Computed values

SevenNet-0 (machine-learned potential) predicts that Ir3 Mn1 (Pm-3m) has an average volume per atom of 13.9 Å3/atom.

PET-OMat-S (machine-learned potential) gives Rb2Li2SeTe (P4mm) an average volume per atom of 30.1 Å3/atom.

DFT-PBEsol gives ordered ScNbFeSi1.5Ge0.5 (Cm) an average volume per atom of 15.1 Å3/atom.

DFT-r2SCAN gives Cu2 Ge1 Ni1 O5 (C2/m) an average volume per atom of 11.7 Å3/atom.

PET-OMat-S (machine-learned potential) predicts that Al1 Cu4 Y5 (P4/mmm) has an average volume per atom of 21.4 Å3/atom.

PET-MAD-S 1.6 (machine-learned potential) gives YPdCd (P-62m) an average volume per atom of 21.6 Å3/atom.

DFT-HSE06 gives Cs1 Hg3 Rb1 S8 Sn2 (P1) (remark: doubtful: it relaxed to a cell whose proportions differ from the given one's by over 8%) an average volume per atom of 32.2 Å3/atom.

PET-MAD-S 1.6+D3(BJ) (machine-learned potential) gives ordered CaSnSe1.5S0.5 (I4/mmm) an average volume per atom of 25.7 Å3/atom.

vdW-DF3-opt1 gives Cl1 F1 H4 K6 (C2/m) an average volume per atom of 22.1 Å3/atom.

DFT-HSE06 predicts that Ag2 Ta3 (Fmmm) has an average volume per atom of 17.6 Å3/atom.

DFT-HSE06 gives Li1 O2 Rb1 Zn1 (C2/m) an average volume per atom of 13.8 Å3/atom.

PET-OMat-S (machine-learned potential) gives Ag1 Co2 Cu1 (R-3m) an average volume per atom of 13.0 Å3/atom.

DFT-r2SCAN gives Ag1 Co2 Zr3 (P4/mmm) an average volume per atom of 17.2 Å3/atom.

PET-MAD-S 1.6 (machine-learned potential) predicts that trigonal BaSi2 (P-3m1) has an average volume per atom of 25.4 Å3/atom. Measurements on it find a volume of 25.20 Å³/atom (diffraction).

optB88-vdW predicts that Ag2 In3 (C2/m) (remark: doubtful: it relaxed to a cell whose proportions differ from the given one's by over 8%) has an average volume per atom of 23.0 Å3/atom.

DFT-PBEsol gives Ba1 S3 (Aea2) an average volume per atom of 27.0 Å3/atom. Experimentally, Ba1 S3 (P21212) has a volume of 24.16 Å³/atom (diffraction).

rVV10 predicts that I3 Pu1 (Cmcm) has an average volume per atom of 37.7 Å3/atom.

DFT-PBEsol predicts that ordered Ta0.2Nb0.8 (I4/m) has an average volume per atom of 17.5 Å3/atom.

PET-OMat-S (machine-learned potential) gives Co3 Cu1 Mg2 O6 (Pm) (remark: not the ground state) an average volume per atom of 9.9 Å3/atom.

PET-OMAD-S (machine-learned potential) predicts that Ag1 Nb1 S2 Se1 (Cmc21) has an average volume per atom of 18.5 Å3/atom.

PET-MAD-S 1.6 (machine-learned potential) predicts that Ca1 La1 P2 Pd2 (C2/m) has an average volume per atom of 20.4 Å3/atom.

DFT-r2SCAN gives PbInGaO4 (Imma) an average volume per atom of 13.8 Å3/atom.

r2SCAN+SOC gives Ga3 N1 P1 Sb1 (P3m1) an average volume per atom of 19.8 Å3/atom.

DFT-r2SCAN gives ordered Ba1.5Ca0.5Pt3Cu (R3m) an average volume per atom of 20.2 Å3/atom.